First-principles data

PBE+U run on CrNi2P2O8 in P2_1/c finished: maximum site-projected spin moment = 3.770 μB
PBE run on La2NiSnO6 in P21/c, +1.5% biaxial strain in the (001) plane finished: maximum site-projected spin moment = 1.546 μB, strain-induced change in total energy = 3.823 meV per atom, average in-plane stress (tensile positive) = 3.057 GPa
HSE06 run on B2 CuTi in Pm-3m finished: maximum site-projected spin moment = 0.823 μB
PBEsol run on CoBr2, sheet finished: maximum site-projected spin moment = 2.382 μB
PBEsol run on LiCrS2 in C2/m, uniaxial strain ε = +0.5% along [001] finished: maximum site-projected spin moment = 2.657 μB, strain-induced change in total energy = 0.081 meV per atom, uniaxial stress (tension positive) = 0.482 GPa [expt.: unstrained LiCrS2 (P-3m1): ordered moment 2.26 μB (powder, for Cr, neutron diffraction)]
PBE+U run on Gd4ZrIn6Al9 in R-3m finished: maximum site-projected spin moment = 6.940 μB
PBE run on La4Mn3Sb8 in P-4m2 finished: maximum site-projected spin moment = 3.660 μB
rVV10 run on FePS3 (iron phosphorus trisulfide) in C2/m, (001) biaxial strain, ε = +0.75% finished: maximum site-projected spin moment = 3.316 μB, strain-induced change in total energy = 1.017 meV per atom, average in-plane stress (tensile positive) = 1.056 GPa [expt.: unstrained FePS3 (monoclinic layered, C2/m): ordered moment 4.52 μB (single crystal, for Fe, 2 K, single-crystal neutron diffraction)]
r2SCAN run on FeNi2F9 in P-3m1 finished: maximum site-projected spin moment = 4.120 μB
r2SCAN run on V5Fe4Zn3O16 in P-4m2 finished: maximum site-projected spin moment = 4.030 μB
PBE+U run on PbCrF5 in P21/c finished: maximum site-projected spin moment = 2.910 μB
HSE06 run on AgCrO2 (silver chromite) in C2/m finished: maximum site-projected spin moment = 2.470 μB
r2SCAN run on Ag2MnTiF8 in I-4 finished: maximum site-projected spin moment = 4.570 μB
PBE+U run on Sr2CoZn2F10 in C2/m finished: maximum site-projected spin moment = 2.790 μB
PBEsol run on ilmenite NiTiO3 in R-3 finished: maximum site-projected spin moment = 1.538 μB [expt.: ordered moment 2.2 μB (trigonal, for Ni, 4.2 K)]
PBE+U run on ordered Rb0.5Li3.5MnO3 in C2/m finished: maximum site-projected spin moment = 4.450 μB
PBE+U run on Cs2Li4Fe2O5 in P2_1/c finished: maximum site-projected spin moment = 3.630 μB
r2SCAN run on Co4Al3Fe in P4/mmm, +3% biaxial strain in the (100) plane finished: maximum site-projected spin moment = 3.018 μB
PBE+U run on Na2LiCrF6 in Fm-3m finished: maximum site-projected spin moment = 2.900 μB
LAK run on La2RuScO6 in P4/mmm, pressure: 3 GPa (remark: doubtful) finished: maximum site-projected spin moment = 0.771 μB
PBE+U run on TlFeSn2O6 in P4mm finished: maximum site-projected spin moment = 3.740 μB
PBEsol+U run on rhodochrosite (manganese carbonate) in R-3c, ferromagnetic configuration finished: maximum site-projected spin moment = 4.675 μB [expt.: MnCO3 (calcite, R-3c): ordered moment 5 μB (for Mn)]
r2SCAN+rVV10 run on VOBr (vanadium(III) oxybromide), 2D form, under an in-plane biaxial strain of +1.5% finished: maximum site-projected spin moment = 1.886 μB
r2SCAN run on MgMn2Se4 in Fd-3m, spins ferromagnetic finished: maximum site-projected spin moment = 3.792 μB